DFT results

Cd1 Cl1 H1 O1 (P6_3mc, no. 186) by DFT-PBEsol => volume 15 Å³/atom; vs experimental value: volume 14.87 Å³/atom (diffraction)
Mg3P2 (magnesium phosphide) (P-3m1, no. 164), (11-20)-oriented surface, film 6.2 angstroms in thickness by HSEsol => electron affinity 3.7 eV
Ti3Ni (Pm-3m) by DFT-PBE => density 5.513 g/cm³, mean distance to the nearest neighbour 2.783 Å, lattice constant a 3.935 Å, mean distance from Ti to its 12 nearest neighbours 2.783 Å, mean distance from Ni to its 12 nearest neighbours 2.783 Å
(10-10)-oriented Pb4 S3 Se1 surface (R-3m, no. 166), film 6.2 angstroms in thickness by revPBE => electron affinity 4.1 eV
Mg2Pb (magnesium plumbide) (Fm-3m, no. 225) by DFT-r2SCAN => density of states within about 0.4 eV of the Fermi level 0.065 states/eV per atom
Mg2 S1 Se2 Zn1 (I-4m2, no. 119), point defect As_{Zn}, x_As = 20% by DFT-PBE => net spin moment of the cell 1 μB, largest spin moment on one atom 0.309 μB
Ti3SnO8 (R-3) by MACE-MPA-0 (machine-learned potential) => volume 10 Å³/atom
Cu (Fm-3m), (110) surface, 5.0 Å film by DFT-PBE (remark: doubtful: it includes the strain energy of another functional's geometry) => surface energy 1.5 J/m2; vs experimental value: Cu (Fm-3m): mean surface energy 1.65 J/m²
Li2TaNbO6 (R3) by DFT (LDA) (remark: doubtful: it includes the strain energy of another functional's geometry) => energy of mixing from LiNbO3 and LiTaO3 in the R3c structure 1.360 meV/atom
S1 Sb4 Se1 Te4 (Pm, no. 6) by PBE+D3(BJ) => volume 29 Å³/atom
(11-20)-oriented C1 Ge1 Si2 surface (P3m1, no. 156), film 7.0 angstroms in thickness by PET-MAD-S 1.6 (machine-learned potential) => surface energy 0.6 J/m2
Mg1 S3 Te3 Zn5 (Pm, no. 6), point defect Ga_{Zn} (site 2 of 5), 1 in every 10 substituted by PBE+D3(BJ) (remark: doubtful: it includes the strain energy of another functional's geometry) => substitution energy 1.1 eV
Z-phase NbCrN, point defect Cu_{Cr}, 12.5% Cu-doped, under -1.2% (001) epitaxial strain by LAK => density of states within about 0.4 eV of the Fermi level 0.409 states/eV per atom
herzenbergite (tin monosulfide), (010)-oriented surface, film 4.0 angstroms in thickness by DFT-HSE06 => electron affinity 3.6 eV; vs experimental value: SnS (Pnma): electron affinity 3.65 eV (single crystal, 300 K, XPS and IPES)
Se1 Te3 W2 (Pm, no. 6), point defect Nb_{W} (site 2 of 4), x_Nb = 12.5% by r2SCAN+D3(BJ) => lattice constant a 6.300 Å, lattice constant b 3.416 Å, lattice constant c 13.95 Å, mean distance from the doped site to its 8 nearest neighbours 2.816 Å, change in volume per atom 0.200 %
sudburyite (PdSb) (P63/mmc), (10-10) surface, 3.5 Å film by DFT-PBE => surface energy 0.6 J/m2
(100)-oriented Ni1 Pt1 Si2 surface (Pmn2_1, no. 31), film 3.5 angstroms in thickness by DFT-PBE => surface energy 1.6 J/m2
Cl3 Cr2 F3, point defect Co_{Cr} in a sheet, x_Co = 12.5% by DFT-PBEsol (remark: doubtful) => ionization energy 6.1 eV
C1 N3 Zr4 (C2/m, no. 12) by DFT-PBEsol => shortest distance between two atoms 2.272 Å
(001)-oriented C3 Ta2 V1 surface (Immm, no. 71), film 4.6 angstroms in thickness by DFT-PBE => density of states within about 0.2 eV of the Fermi level 0.701 states/eV per atom
BaPbH6 (R-3m), (11-20) surface, 10.9 Å film by WC (remark: doubtful: it includes the strain energy of another functional's geometry) => surface energy 0.3 J/m2
C5 Ge1 Si6 (Cm, no. 8) by DFT-PBEsol => energy of mixing from SiGe and SiC in the Imm2 structure 82.69 meV/atom
Cd2 Mg1 Te3 (Cm, no. 8) by DFT-r2SCAN => mean electron mass 0.13 m_e
Sr2HfTiO6 (I4/m) by DFT-PBE (remark: without LO-TO splitting) => top optical phonon 794 cm-1
Fe6SSe5 (Pm) by rev-vdW-DF2 => energy of formation -0.3 eV/atom
Ga1 Sb3 Se4 Te2 (Cm, no. 8) by PBE+D3(BJ) => volume 27 Å³/atom
Al2PAs (R3m) by DFT-PBEsol => volume 22 Å³/atom
NbW2Mo2 (I4mm), Pb substituting for Mo (next to 4 Nb and 4 W), 25% Pb by DFT-PBE => lattice constant a 3.213 Å, lattice constant c 16.61 Å, mean distance from the doped site to its 8 nearest neighbours 2.905 Å, change in volume per atom 4.878 %
Br3 I5 Mg4 (Cm, no. 8) by HSE06@PBE => calculated smallest direct gap 4.629 eV
TaMoSe4 (P-6m2), neutral Se vacancy (next to 3 Ta), 24-atom cell, from the pure elements by PET-OMAD-S (machine-learned potential) (remark: doubtful: it includes the strain energy of another functional's geometry) => defect formation energy 2.9 eV
Ga2 Se1 Te1 (Cm, no. 8), free-standing 2D crystal, 1 layer thick by DFT (LDA) (remark: doubtful) => ionization energy 5.5 eV
(100)-oriented N1 Ta1 Ti1 surface (Cmmm, no. 65), film 10.5 angstroms in thickness by DFT-PBE => surface energy 2.3 J/m2